{"formula": "rubidium germanium chloride", "sg": "R3m, no. 160", "xc": "evGW0 from PBE", "lowest direct quasiparticle bandgap at the evGW₀ level [eV]": 2.92, "observed": "RbGeCl3 (P21/m): optical gap 3.9 eV (powder, UV-visible absorption edge)"}
{"formula": "SnAu2Cs2S4", "sg": "Fddd, no. 70", "xc": "PBE", "density [g/cm^3]": 5.03, "formation energy with respect to competing phases [meV atom⁻¹]": -22, "cohesive energy (E_coh) [eV per atom]": 3.28}
{"formula": "Ga2Ir2Y", "sg": "P4/nmm, no. 129", "xc": "PBE", "G [GPa]": 28.1, "Young's modulus [GPa]": 79}
{"formula": "copper(I) iodide", "sg": "Cm, no. 8", "xc": "vdW-DF-cx", "formation enthalpy [eV per atom]": -0.05, "observed": "CuI (F-43m): formation enthalpy -68.2 kJ/mol (298 K)"}
{"formula": "tetragonal SrZrO3", "sg": "I4/mcm", "xc": "G0W0 with the Bethe-Salpeter equation (from r2SCAN)", "calculated optical bandgap at the G0W0/BSE level [eV]": 5.18, "lowest direct exciton energy (G0W0+BSE) [eV]": 5.26, "calculated exciton binding energy Eb accounted for in the optical band gap [eV]": 0.63}
{"formula": "BiGeSbO6", "sg": "P312, no. 149", "xc": "HSE06", "calculated smallest direct gap [eV]": 4.23, "density [g/cm^3]": 7.26, "formation energy with respect to competing phases [meV atom⁻¹]": -8}
{"formula": "TaIrB", "sg": "Pmma", "xc": "PBE", "formation enthalpy [eV per atom]": -0.63}
{"formula": "LiAlCl4", "sg": "P21/c", "xc": "r2SCAN+rVV10", "density [g/cm^3]": 2.09, "formation energy with respect to competing phases [meV atom⁻¹]": -11, "cohesive energy (E_coh) [eV per atom]": 3.73}